DFT results

AlAc₃O₆ (100) surface (P2₁/c, monoclinic) by r²SCAN → surface energy γ 0.77 J/m^2
TlAg7Bi8F32 (P4/mmm), (001) surface by r²SCAN → surface energy γ 0.41 J/m^2
vacancy-ordered double perovskite cesium hafnium chloride by HSE06+D3 → theoretical bandgap energy 5.55 eV; vs observed: optical gap = 5.6 eV (powder, photoluminescence excitation maximum of the intrinsic 375 nm emission)
HgSrCs₄F₈ (P4/mbm, tetragonal) by r²SCAN → volume 23.1 Å³/atom
Ag7Au11In2 (P-3m1), (20-21) surface by RPBE → ΔE_OH* (RPBE) 0.76 eV
In₂Sc₇B₁₀Sb (P3m1, trigonal) by r²SCAN → bulk modulus B 128 GPa
laitakarite (Bi₄Se₃) by r2SCAN+rVV10 → crystallographic density Dx 8.30 g/cm^3, cohesion energy 2.92 eV per atom, DOS(EF) 0.045 per eV per atom
Hf₁₃Mg₆N₁₉ (R-3, rhombohedral) by r²SCAN → ΔHf -1.75 eV per atom
Zr₂Zn₂Bi₂Ba₃Na₂O₇ (I4/mmm, tetragonal) by r²SCAN → bulk modulus B 72 GPa
SiC (silicon carbide) (Pnma, orthorhombic) by r²SCAN → ΔHf -0.23 eV per atom; vs observed: SiC (cubic, F-43m): formation enthalpy = -66.9 kJ/mol (298 K)
HgCd3Te4 (I-42m) by r2SCAN+rVV10 → crystallographic density Dx 6.28 g/cm^3, E_compound − E_competing phases 3 meV/atom, cohesion energy 2.27 eV per atom
NbOF₃ (niobium oxytrifluoride) (Imm2, orthorhombic) by r²SCAN → crystallographic density Dx 4.13 g/cm^3, E_compound − E_competing phases 71 meV/atom, cohesion energy 5.57 eV per atom
TaNd₂LaO₇ (Cmcm, orthorhombic), ion: O, by: vacancy, directions: 1 by HSE06 (on a learned potential's structures, which DFT didn't relax again where its forces were small, with any size correction from that potential's own relaxations, and in HSE06's lattice) (remark: here with no correction for the supercell's size) → V_O hopping barrier E_mig for the easiest percolating pathway at the HSE06 level 1.11 eV
Ni3Ga2Al (Cmmm), (010) surface, slab: large by RPBE → ΔE_CO* (RPBE) -0.87 eV
CdCuAgGeSe₄ (001) surface (I-4, tetragonal) by r2SCAN+rVV10 → surface energy γ 0.56 J/m^2
V₃ScO₉ (10-1) surface (C2/m, monoclinic) by PET-MAD → E_ads(CH₄, molecular) (MLIP energies and geometries) -0.33 eV
Hf3Nb2Sb3 (C2/m) by r²SCAN (remark: 40% if the elements aren't told apart) → percentage area of the main crystallographic form in the equilibrium habit 20 %
VTaTh₂N₆ (P2₁/c, monoclinic) by r²SCAN → magnetic moment per atom 0.00 μB per atom
In₇NaSb₇ (P-3m1, trigonal) by r2SCAN+rVV10 → ΔHf -0.20 eV per atom
ordered ZnGa₀.₆Al₀.₄AsS (Pmm2, orthorhombic) by r²SCAN → electronic contribution to the dielectric constant from r2SCAN 7.50
Ti₅Ge₄ (010) surface (Pnma, orthorhombic) by r²SCAN → surface energy γ 1.64 J/m^2
In₆CuRh₅ (Pmmn, orthorhombic) by r2SCAN+rVV10 → theoretical bandgap energy 0.00 eV
Ga₂SbS₂ (P-3, trigonal) by r2SCAN+D4 → volume 24.7 Å³/atom
RhTe (rhodium monotelluride) (P6₃/mmc, hexagonal), (11-20) facet by r²SCAN → surface energy γ 0.43 J/m^2
Ti₂ClF₇ (C2/c, monoclinic) by r²SCAN → E_compound − E_competing phases 19 meV/atom
FeGa (P4/mmm), (110) surface, slab: large by r²SCAN → r²SCAN adsorption energy of F -0.53 eV
Mg2ZnO3 (P4/mmm), (100) surface by r²SCAN → surface energy γ 1.00 J/m^2
MoTe2O7 (Pmn21) by r2SCAN+rVV10 → magnetic moment per atom 0.00 μB per atom
Be₃MgS₄ (Pmn2₁, orthorhombic) by HSE → magnetic moment per atom 0.00 μB per atom
Hg2Ru2O7 (Fd-3m), (111) surface, slab: large by RPBE → ΔE_OH* (RPBE) 0.58 eV, ΔE_OOH* (RPBE) 3.64 eV, RPBE adsorption energy difference (OH minus OOH) -3.05 eV
BeCdSe₂ (I-42d, tetragonal) by r2SCAN+rVV10 → crystallographic density Dx 5.28 g/cm^3, E_compound − E_competing phases 22 meV/atom, cohesion energy 3.46 eV per atom
Na3HI2 (Cmcm), no spin by r2SCAN+rVV10 → crystallographic density Dx 3.18 g/cm^3, cohesion energy 2.48 eV per atom